Q: What does HISS give for Cs3F2I (P-3m1)?
A: The calculated E_g^dir is 4.671 eV.

Task: estimate the WC result for Al3AsSb2 (I-4m2).
Answer: calculated E_g^dir 0.857 eV

Q: What does hybrid DFT (HSE06) give for K3H2F (P-3m1)?
A: The calculated E_g^dir is 5.168 eV.

Task: estimate the TASK result for NaNbO3 (P4mm).
Answer: calculated E_g^dir 3.478 eV
Measurements on NaNbO3 (Pbcm) find a smallest direct gap of 4.45 eV (295 K, spectroscopic ellipsometry).

Task: estimate the B1WC result for CaAgPO4 (I-4).
Answer: calculated E_g^dir 4.425 eV

Task: estimate the r2SCAN+rVV10 result for Ga3Al2P3Sb2 (R3m) (same cell size and shape as Ga3Al2P3As2).
Answer: calculated E_g^dir 0.324 eV

Task: estimate the TASK result for CuCNSe (P6_3mc).
Answer: calculated E_g^dir 3.025 eV

Q: What does hybrid DFT (HSE06) give for Rb3K3Hg3Te2Se (Imm2) (at 4 GPa)?
A: The calculated E_g^dir is 2.600 eV.

Task: estimate the DFT (LDA) result for RaAuSeF (P4/nmm) (under biaxial strain of -1% in the (110) plane) (remark: doubtful: the gap is so narrow that the bands may be crossed or inverted).
Answer: calculated E_g^dir 0.032 eV

Task: estimate the DFT (LDA) result for CaNaSCl (R3m).
Answer: calculated E_g^dir 3.159 eV

Task: estimate the HSE12s result for ZrSn3S5Se3 (R3m).
Answer: calculated E_g^dir 1.075 eV

Q: What does hybrid DFT (HSE06) give for BaCdOSe (P6_3mc) (same cell size and shape as BaCdOS)?
A: The calculated E_g^dir is 2.815 eV.

Task: estimate the RS-DDH result for Sr2GeO4 (P2_1/c).
Answer: calculated E_g^dir 6.801 eV

Task: estimate the PBEsol+D3(BJ) result for NaSr2InI2Br4 (P1) (at 2 GPa).
Answer: calculated E_g^dir 3.152 eV

Q: What does hybrid DFT (HSE06) give for GeSi3C4 (P-4m2)?
A: The calculated E_g^dir is 2.354 eV.

Task: estimate the evGW0@PBEsol result for SnPS3 (R-3).
Answer: calculated E_g^dir 2.540 eV

Q: What does rev-vdW-DF2 give for ScGaN2 (Pmmn)?
A: The calculated E_g^dir is 1.497 eV.

Q: What does AM05 give for SiO2 (P6_322) (uniaxial strain ε = +0.8% along [0001])?
A: The calculated E_g^dir is 5.944 eV.
In experiments on unstrained SiO2 (P42/mnm), the optical gap is 8.75 eV (single crystal, 290 K, optical absorption threshold).

Task: estimate the AK13 result for SrMgO2 (P4/nmm).
Answer: calculated E_g^dir 4.789 eV

Task: estimate the HSE06+D3(BJ) result for SeS2 (C2) (ε = +1.5% along [010], all other strain components zero).
Answer: calculated E_g^dir 2.828 eV

Task: estimate the hybrid DFT (HSE06) result for In4Si3GeO14 (Pm).
Answer: calculated E_g^dir 4.077 eV

Task: estimate the DFT (PBEsol) result for BeZnO2 (I-42d).
Answer: calculated E_g^dir 2.737 eV

Q: What does revTPSS give for Mg2CdZnO4 (P-4m2) (at 2 GPa)?
A: The calculated E_g^dir is 1.359 eV.

Task: estimate the HSE12s result for RbLuTe2 (R-3m) (same cell size and shape as CsLuTe2).
Answer: calculated E_g^dir 2.507 eV